DFT results

According to r²SCAN, CoFe$_{2}$ (I4/mmm) has a formation energy from the elements of -0.18 eV/atom.
According to LDA, gray As (R-3m) has a volume per atom of 20.5 Å³/atom. In the lab, it shows a volume of 21.53 Å³/atom (diffraction).